Computed values

Within r²SCAN, K₄Ti₂(PO₄)F₉ in P2₁/c, monoclinic is found to have a cell volume per atom of 15.4 Å3/atom. Experimentally, K4Ti2(PO4)F9 (P21/c) has a volume of 15.61 Å³/atom (298 K, diffraction).

V4CoRu5 in P4/mmm was studied in r²SCAN, where its volume-normalised absorption cross-section of a small spherical particle in water over 400–700 nm equals 6.7 μm²/μm³ and its volume-normalised absorption cross-section of a small spherical particle in water over 700–1350 nm equals 3.7 μm²/μm³.

Within r²SCAN, LaMoN₃ in R3c, rhombohedral is found to have a mean atoms-in-molecules (AIM) basin volume for La of 18.0 Å^3, a mean atoms-in-molecules (AIM) basin volume for Mo of 9.7 Å^3 and a mean atoms-in-molecules (AIM) basin volume for N of 12.7 Å^3.

KTl2TiCl6 in P-1 was studied in r2SCAN+U+rVV10, where its ⟨μ_spin(Ti)⟩ including induced moments equals 1 μ_B.

Within r2SCAN+rVV10, Rb₂NpI₄Br₂ in C2/m, monoclinic is found to have a VB effective density of states at 300 K of 3.8e+19 per cm³, a ΔE to next VB (same spin) of 0.03 eV and an absolute VBM↑–VBM↓ separation of 0.15 eV.

Within r2SCAN+U+rVV10, FeOF₃ in P1̄, triclinic is found to have an elastic stiffness constant C24 of 0.8 GPa, an elastic stiffness constant C25 of 0.2 GPa, an elastic stiffness constant C26 of 0.0 GPa, an elastic stiffness constant C34 of 0.0 GPa, an elastic stiffness constant C35 of 0.0 GPa and an elastic stiffness constant C36 of 0.0 GPa.

Sc₃SbTe₂ in C2/c, monoclinic was studied in HSE, where its calculated E_g equals 0.00 eV.

Within r²SCAN, Sc4Ru5Al in P4/mmm is found to have an optical reflectivity R at 450 nm of 42 %, an optical reflectivity R at 550 nm of 37 %, an optical reflectivity R at 633 nm of 40 % and an optical reflectivity R at 650 nm of 43 %.

MgZn₄Ga₄ in I4/mmm, tetragonal was studied in r²SCAN, where its G-modulus equals 10.7 GPa, its E-modulus equals 30.5 GPa, its ν equals 0.43, its theoretical density equals 6.40 g/cm³, its B equals 68.5 GPa and its universal anisotropy index A^U equals 5.9.

Within r²SCAN, La₅Co₂Ag in I4/mcm, tetragonal is found to have a cobalt electric field gradient (V_zz) of 3.24 ×10²¹ V/m², a quadrupole asymmetry parameter for cobalt of 0.28, a Co quadrupolar coupling magnitude of 33.0 MHz, a highest NQR transition frequency for Co of 7.01 MHz, a silver electric field gradient (V_zz) of -4.38 ×10²¹ V/m² and a quadrupole asymmetry parameter for silver of 0.93.

YTi2Pd9 in P4/mmm was studied in r²SCAN, where its per-atom electron population of the occupied Y(4d) states equals 2.0, its barycentre of the filled part of the Y 4d band referenced to the Fermi energy equals -2.97 eV, its per-atom electron population of the occupied Ti(3d) states equals 2.6, its barycentre of the filled part of the Ti 3d band referenced to the Fermi energy equals -2.60 eV, its per-atom electron population of the occupied Pd(4d) states equals 9.3 and its barycentre of the filled part of the Pd 4d band referenced to the Fermi energy equals -3.11 eV.

Within r2SCAN+rVV10, SrZrTe₄ in Cmcm, orthorhombic is found to have a calculated E_g of 0.00 eV.

Li₂TeBr₆ in P3̄1m, trigonal was studied in r2SCAN+rVV10 shifted to the HSE06 gap, where its ordinary-ray index of refraction at a wavelength of 589 nm equals 2.63 and its refractive index n_c at 589 nm equals 2.55.

Within HSE, Ce₂HfTaN₅ in Cmc2₁, orthorhombic is found to have a calculated E_g of 0.74 eV.

Y₂Sn₃ in P4/m, tetragonal was studied in r²SCAN, where its Y 4d partial density of states at the Fermi level per eV per Y atom equals 0.45, its Sn 5s partial density of states at the Fermi level per eV per Sn atom equals 0.043 and its Sn 5p partial density of states at the Fermi level per eV per Sn atom equals 0.28.

Mn₂NiCuN in P4/mmm, tetragonal was studied in r²SCAN, where its manganese electric field gradient (V_zz) equals -8.50 ×10²¹ V/m², its quadrupole asymmetry parameter for manganese equals 0.19, its Mn quadrupolar coupling magnitude equals 67.8 MHz, its highest NQR transition frequency for Mn equals 20.2 MHz, its copper electric field gradient (V_zz) equals -0.63 ×10²¹ V/m² and its quadrupole asymmetry parameter for copper equals 0.00.